Buckingham (force field) predicts that titanium dioxide [Pnma, No. 62] ((010) biaxial strain, ε = +3%) (remark: doubtful: it relaxed to a cell whose proportions differ from the given one's by over 8%) has an energy relative to the unstrained cell of 20.83 meV/atom and a mean in-plane stress, positive in tension of 6.049 GPa.
WC predicts that Cr2Cu2C [P4/mmm, No. 123] (remark: not the ground state; doubtful) has a magnetic moment of 0.39 μB per atom.
DFT (PBE) predicts that Cu6PbO5 [I4mm, No. 107] (remark: doubtful) has a density of states within about 0.4 eV of the Fermi level of 0.616 states/eV per atom.
PBE+U predicts that Na2MnSiO5 [P4/nmm, No. 129] has a volume of 12.0 Å³ per atom.
PBEsol0 predicts that TiSO5 [Pnma, No. 62] has a calculated smallest direct gap of 4.358 eV.
DFT (PBE) gives ordered Ca0.5Sr0.5SnO3 [Amm2, No. 38] (remark: doubtful: it includes the strain energy of another functional's geometry) a formation energy of -2.00 eV per atom.
As measured, Ag2CO3 (P21/m) has a volume of 12.57 Å³/atom (diffraction). PBE+D3 gives monoclinic silver carbonate a volume of 13.0 Å³ per atom.
DFT-LDA gives ordered Zr0.5Ti0.5O2 [I-4m2, No. 119] a volume of 12.5 Å³ per atom.
r2SCAN meta-GGA predicts that TaWO4 [P-6m2, No. 187] (remark: doubtful: it includes the strain energy of another functional's geometry) has a formation energy of -2.21 eV per atom.
PBE+U gives Rb6MnO4 [P63mc, No. 186] a calculated gap between filled and empty bands at the mesh's k-points, which can be wider than the band gap (0 if under 0.1 eV) of 0.76 eV.
PET-OMat-S (machine-learned potential) predicts that AgCuNiSn [Pmm2, No. 25] (remark: doubtful: it relaxed to a cell whose proportions differ from the given one's by over 8%) has a formation energy of -0.01 eV per atom.
DFT (PBE) predicts that Li4WO4 [I4/m, No. 87] has a formation energy of -1.97 eV per atom.
DFT (PBE) gives V3Zn2C [P4132, No. 213] a lattice constant a of 6.634 Å.
r²SCAN+rVV10 predicts that La2Ru3Fe3Si4 [P2/m] has a density of states within about 0.4 eV of the Fermi level of 0.575 states/eV per atom, a spin polarisation near the Fermi level of -35.73 % and a largest spin moment on one atom of 2.037 μB.
GFN1-xTB (tight binding) predicts that InGa3As4 [P-4m2] has a volume of 24.4 Å³ per atom.
optB86b-vdW predicts that a 2D slab of ordered MoS0.5Se1.5 (remark: doubtful) has an electron affinity of 4.35 eV.
LAK gives a sheet of Sb2SeTe2 (-1.5% biaxial strain in its plane) a calculated smallest direct gap of 0.945 eV.
PET-OMAD-S (machine-learned potential) gives K2InBiI6 [Fm-3m, No. 225] (at 3 gigapascals) a volume of 40.2 Å³ per atom.
r²SCAN+rVV10 predicts that Ge3TiO8 [P2/m, No. 10] (lattice parameters set to Ge3SiO8 values) has a calculated smallest direct gap of 2.046 eV.
DFT (PBEsol) gives PtPdGeSi [Pmn21, No. 31] a density of 10.88 g/cm³ and a mean distance to the nearest neighbour of 2.464 Å.
DFT (PBEsol) predicts that MoCoAl10 [R-3] (+0.8% biaxial strain in the (0001) plane) has a volume of 15.0 Å³ per atom.
Experiment gives In2O3 (phase not stated) a density of 7.179 g/cm³ (cubic). DFT (PBE) gives indium oxide [C2/m, No. 12] a density of 6.383 g/cm³.
revPBE gives rock-salt CdTe [Fm-3m] (-3% biaxial strain in the (001) plane) a density of states within about 0.2 eV of the Fermi level of 0.382 states/eV per atom and a mean Fermi velocity of 5.759 10⁵ m/s.
r2SCAN meta-GGA gives Ni3In2VO8 [R-3m, No. 166] a magnetic moment of 0.50 μB per atom.